DFT results

| crystal | symmetry | system | theory | remark | top zone-centre optical mode [1/cm] | experimental value |
|---|---|---|---|---|---|---|
| hexagonal intermetallic ScAgGa | #187 | uniaxial strain ∥ [1-100]: -0.75% | PET-MAD-S 1.6 (machine-learned potential) | without LO-TO splitting | 209 | - |
| alpha-N | Pa-3 | - | r²SCAN+D3(BJ) | without LO-TO splitting | 2417 | highest zone-centre phonon 2328 cm⁻¹ (Raman) |
| CdSbSe3 | R-3 | - | DFT-LDA | without LO-TO splitting | 244 | - |
| monoclinic GaVO4 (gallium vanadium oxide) | #13 | in the GaTaO4 lattice | DFT (r2SCAN) | without LO-TO splitting | 755 | - |
| NaBiSn2O6 | R3 | - | HSE03+SOC | without LO-TO splitting | 749 | - |
| rhombohedral TlInCl3 (thallium indium chloride) | #146 | +1.5% biaxial (0001) strain at constant perpendicular cell length | DFT (PBEsol) | without LO-TO splitting | 244 | - |
| CsCl-type MnPd | - | sheared by +5.4% between the [110] and [001] axes | DFT (PBEsol) | not the ground state; without LO-TO splitting | 234 | - |
| B2 BaTe | - | - | DFT (r2SCAN) | without LO-TO splitting | 69 | - |
| tetragonal intermetallic ZrSc7Sn4 | #121 | - | DFT (r2SCAN) | without LO-TO splitting | 268 | - |
| monoclinic As2 Fe2 O7 | #12 | - | DFT (r2SCAN) | doubtful: it relaxed to a cell whose proportions differ from the given one's by over 8%; without LO-TO splitting | 966 | - |
| orthorhombic ordered AlP0.8As0.2 | #44 | - | DFT (PBEsol) | without LO-TO splitting | 443 | - |
| InGeTe2 | R-3m | +1% uniaxial strain along [1-100], other dimensions held | DFT (PBEsol) | without LO-TO splitting | 145 | - |
| tetragonal GaNbO4 (gallium niobium oxide) | #82 | - | PET-OMat-S (machine-learned potential) | without LO-TO splitting | 994 | - |
| rhombohedral Sc2InN (scandium indium nitride) | #166 | - | HISS | without LO-TO splitting | 466 | - |
| tetragonal intermetallic TiAuIn2 | #123 | - | rev-vdW-DF2 | without LO-TO splitting | 215 | - |
| hexagonal WVTe4 (tungsten vanadium telluride) | #187 | - | rVV10 | without LO-TO splitting | 278 | - |
| orthorhombic intermetallic Ca2NiPdIn4 | #38 | - | DFT (PBEsol) | without LO-TO splitting | 195 | - |
| cubic AgCr4NiSe8 (silver chromium nickel selenide) | #216 | - | DFT (r2SCAN) | doubtful: the run may have ended in a false, metastable or unconverged electronic or spin state; without LO-TO splitting | 275 | - |
| scheelite-type YVO4 | - | -3% biaxial (100) strain at constant perpendicular cell length | DFT (PBEsol) | without LO-TO splitting | 867 | unstrained YVO4 (I41/a): highest zone-centre phonon 829 cm⁻¹ (Raman) |
| PtSn2S5Se | P3m1 | - | MACE-MPA-0+D3(BJ) (machine-learned potential) | without LO-TO splitting | 347 | - |
| orthorhombic Al3 B1 In1 Sb5 | #44 | - | PET-OMat-S (machine-learned potential) | without LO-TO splitting | 460 | - |
| tetragonal W2B (tungsten boride) | #140 | uniaxial strain ∥ [100]: +4.5% | DFT (PBEsol) | without LO-TO splitting | 574 | - |
| orthorhombic intermetallic TiNbRu3Al | #38 | - | PET-MAD-S 1.6 (machine-learned potential) | without LO-TO splitting | 309 | - |
| Au3Ag2In | P-6m2 | +2.25% shear strain between [11-20] and [0001] | DFT (r2SCAN) | without LO-TO splitting | 159 | - |